Föppl-structure LiO, +1.5% uniaxial deformation along [1-100] by DFT-PBEsol → mean atomic volume 8.1 Å³/atom [lab value: unstrained LiO (P63/mmc): volume = 8.47 Å³/atom (diffraction)]
Nb$_5$W$_4$ [I4/mmm], -1% (001) biaxial strain by OFR2 → mean atomic volume 16.5 Å³/atom